DFT results

| Formula | Space group | System | Theory | Remark | Result | expt. |
|---|---|---|---|---|---|---|
| Al3P2As | No. 156 | Ge_As, 1 out of 4 | PBE | doubtful: the moment doesn't fit the electron count, so bands are partly filled on this k-mesh | net spin moment of the cell 0.556 μB; largest spin moment on one atom 0.093 μB | - |
| α-ZnCl2 | - | (110) facet, t_film = 8.3 Å | AM05 | - | ionization potential 7.53 eV | - |
| WNbO4 | No. 8 | two-dimensional structure, 2 ML | PBE | - | density of states within about 0.2 eV of the Fermi level 0.329 states/eV per atom | - |
| Bi2Se3 | Pnma | (100) surface, 11.7 Å film | MS2 | doubtful: it includes the strain energy of another functional's geometry | surface energy 0.11 J/m² | - |
| SnCuAs2 | No. 122 | - | MACE-MPA-0 (machine-learned potential) | - | bulk modulus 60 GPa | - |
| InAlSb2 | R3m | (11-20) surface, 6.7 Å film | LDA | - | surface energy 0.62 J/m² | - |
| HfSiGe | F222 | - | PBE | - | density of states within about 0.4 eV of the Fermi level 0.313 states/eV per atom | - |
| orthorhombic PdGe | - | (001) facet, t_film = 9.3 Å | optB88-vdW | - | work function 4.68 eV | - |
| ZrSnS4 | Imma | (110) surface, 10.2 Å film | LDA | - | electron affinity 5.25 eV | - |
| PbSO3 | P21/m | (010) surface, 8.0 Å film | PBEsol | - | electron affinity 3.49 eV | - |
| ScSbO4 | No. 65 | Sn_Sc, 1 out of 4 | PBE | - | substitution energy 5.53 eV | - |
| SrI2 | No. 62 | S_I (3-fold site), 1 out of 16 | LDA | - | net spin moment of the cell 1 μB; largest spin moment on one atom 0.784 μB | - |
| Mg3PAs | No. 25 | - | HSE06@PBE | - | calculated widest gap near the Fermi level 1.914 eV; calculated gap between filled and empty levels 1.914 eV | - |
| SnHfO4 | No. 51 | - | r2SCAN | - | energy of formation -2.58 eV per atom | - |
| Mg | No. 166 | (11-20) facet, t_film = 9.6 Å | PET-OMAD-S (machine-learned potential) | - | surface energy 0.78 J/m² | Mg (P63/mmc): mean surface energy = 0.79 J/m² |
| PtPd3Ge4 | No. 6 | - | SevenNet-0 (machine-learned potential) | - | energy of formation -0.47 eV per atom | - |
| LuSi2TaO8 | No. 119 | - | PBEsol | - | volume 10.7 Å³ per atom | - |
| alpha-cristobalite SiO2 | P41212 | - | r2SCAN | - | lattice constant a 4.990 Å; lattice constant c 6.932 Å; density 2.312 g/cm³; mean distance to the nearest neighbour 1.612 Å; shortest distance between two atoms 1.612 Å | a = 4.97, c = 6.92 Å (α cristobalite), density = 2.26 g/cm³ (cristobalite, X-ray density, phase in fly ash sintered at 1200 C, X-ray diffraction) |
| Ag3Na5O4 | I4/mmm | - | AM05 | - | calculated widest gap near the Fermi level 0.390 eV; calculated gap between filled and empty levels 0.390 eV | - |
| 3R-TaS2 | R3m | sheet, 2 layers | LDA | - | work function 6.21 eV | TaS2 (P63/mmc): work function = 5.6 eV |
| ordered ScTa0.5Nb0.5O4 | No. 3 | - | PBEsol | - | volume 11.6 Å³ per atom | - |
| H2NiO2 | No. 164 | two-dimensional structure, 3 ML | HSE06 | - | ionization potential 4.21 eV | - |
| IrMoO5 | Amm2 | (010) surface, 5.9 Å film | revPBE | doubtful: it includes the strain energy of another functional's geometry | surface energy 0.62 J/m² | - |
| TiAgCs2F6 | No. 225 | - | PBE | - | net moment 0.10 μB per atom | - |
| Li2MnO2 | P-3m1 | - | rigid-ion Morse (force field) | - | volume 9.3 Å³ per atom | volume = 9.38 Å³/atom (diffraction) |
| TaAu3S2Te2 | No. 35 | Sb_S, -0.8% biaxial strain in the (010) plane (indexed on the ordered cell), 1 in 8 | PBE | - | calculated widest gap near the Fermi level 0.777 eV; calculated gap between filled and empty levels 0.000 eV | - |
| alpha-SnSe | Pnma | sheet, 1 layer | rev-vdW-DF2 | - | cleavage energy 0.50 J/m² | - |
| SnGe3 | Cc | - | rSCAN | - | calculated band gap 0.00 eV | - |
| CuNiCo | No. 44 | (110) facet, t_film = 10.1 Å | EAM (force field) | - | surface energy 1.73 J/m² | - |
| InS | No. 194 | two-dimensional structure, 1-layer | r2SCAN | doubtful: it includes the strain energy of another functional's geometry | energy of formation -0.70 eV per atom | - |
| Fe2KAs2 | No. 139 | Va_K×, 25-atom simulation cell | r2SCAN | - | density of states within about 0.4 eV of the Fermi level 0.626 states/eV per atom; spin polarisation near the Fermi level -49.87 %; net spin moment of the cell 10.47 μB; largest spin moment on one atom 1.704 μB | - |
| wurtzite CdS | - | (10-10) facet, t_film = 14.3 Å | PBE+D3(BJ) | - | surface energy 0.52 J/m² | - |